[MACE-MPA-0 (machine-learned potential)] ZrRuAuZn (space group I-4m2) (remark: without LO-TO splitting): top optical phonon = 195 cm⁻¹
[DFT-HSE06] Ti3Co (space group Immm, no. 71), strained +4.5% in shear between [100] and [001] (remark: without LO-TO splitting): top optical phonon = 302 cm⁻¹
[DFT-PBEsol] SrCO3 (strontium carbonate) (space group R3m, no. 160), under uniaxial strain of +2% in the [1-100] direction (remark: without LO-TO splitting): top optical phonon = 1427 cm⁻¹ [experimental value: unstrained SrCO3 (Pnma): highest zone-centre phonon = 1546 cm⁻¹ (298 K, Raman spectroscopy)]
[GFN1-xTB (tight binding)] In5AlP4As2 (space group P3m1, no. 156), +2.4% biaxial (0001) strain at constant perpendicular cell length (remark: without LO-TO splitting): top optical phonon = 387 cm⁻¹
[DFT-PBEsol] hexagonal gallium(III) phosphide, at 0.5 gigapascals (remark: without LO-TO splitting): top optical phonon = 369 cm⁻¹ [experimental value: GaP (zinc blende, F-43m) at ambient pressure: highest zone-centre phonon = 367 cm⁻¹ (Raman spectroscopy)]
[DFT-PBEsol] Zr2NbMo5 (space group C2/m) (remark: without LO-TO splitting): top optical phonon = 275 cm⁻¹
[DFT-r2SCAN] K2PtS2 (space group Cmc21, no. 36), at 3 gigapascals (remark: without LO-TO splitting): top optical phonon = 368 cm⁻¹
[DFT-r2SCAN] pyrochlore lutetium pyrogermanate (remark: without LO-TO splitting): top optical phonon = 783 cm⁻¹
[DFT-HSE06] Sr2AlTaO6 (strontium aluminum tantalate) (space group I4/m, no. 87), keeping the Sr2AlBiO6 lattice (remark: doubtful; without LO-TO splitting): top optical phonon = 823 cm⁻¹
[BEEF-vdW] Sr2CaGaN3 (space group P4/mmm, no. 123) (remark: without LO-TO splitting): top optical phonon = 759 cm⁻¹
[HISS] Zr2N2Se (space group P63/mmc, no. 194), at 12 gigapascals (remark: without LO-TO splitting): top optical phonon = 721 cm⁻¹
[DFT-PBEsol] Hf2N2Te (space group Immm) (remark: without LO-TO splitting): top optical phonon = 658 cm⁻¹
[DFT (LDA)] N2SeS2O2 (space group C2/c, no. 15), at 2 gigapascals (remark: without LO-TO splitting): top optical phonon = 1174 cm⁻¹
[MACE-MPA-0 (machine-learned potential)] NiCuAg3 (space group Cm, no. 8), at 8 gigapascals (remark: without LO-TO splitting): top optical phonon = 206 cm⁻¹
[DFT-r2SCAN] V2Al (space group Cmcm), at 9 GPa (remark: without LO-TO splitting): top optical phonon = 423 cm⁻¹
[r²SCAN+D3(BJ)] ZrSn2Se6 (space group C2/m, no. 12) (remark: without LO-TO splitting): top optical phonon = 253 cm⁻¹